Compound, Symmetry, System, Method, Remark, top zone-centre optical mode [cm-1], observed
C2H8N4O3, "P2_1/c, No. 14", under an applied pressure of 2 GPa, PET-OMat-S+D3(BJ) (machine-learned potential), without LO-TO splitting, 3443, -
L12 Co3Pt, -, -, PBEsol, without LO-TO splitting, 222, -
C22H8NiO6S12, "P2_1/c, No. 14", under an applied pressure of 1.5 GPa, rVV10, without LO-TO splitting, 3165, -
trigonal Te, P3121, -, PBEsol, without LO-TO splitting, 126, "highest zone-centre phonon = 144 cm⁻¹ (crystalline tellurium (helical chains), Raman spectroscopy)"
C8H32N4O16P4, "I-4, No. 82", -, SevenNet-l3i5+D3(BJ) (machine-learned potential), without LO-TO splitting, 3198, -
BiPOS2, "P4/nmm, No. 129", -, rev-vdW-DF2, without LO-TO splitting, 524, -
Na2ZnBr4, Cmmm, -, PET-OMat-S (machine-learned potential), without LO-TO splitting, 193, -
CuBiSrS2Se, "Cmcm, No. 63", -, PET-OMat-S (machine-learned potential), without LO-TO splitting, 250, -
Cd4S2SeTe, "P3m1, No. 156", under uniaxial strain of -1% in the [0001] direction, PBEsol, without LO-TO splitting, 286, -
EuNiSnGe2, I4mm, -, SevenNet-l3i5 (machine-learned potential), without LO-TO splitting, 242, -
Ni2YC2, "Fddd, No. 70", -, PBEsol, without LO-TO splitting, 768, -
La2CoCuGe2, P-6m2, -, PET-OMat-S (machine-learned potential), without LO-TO splitting, 222, -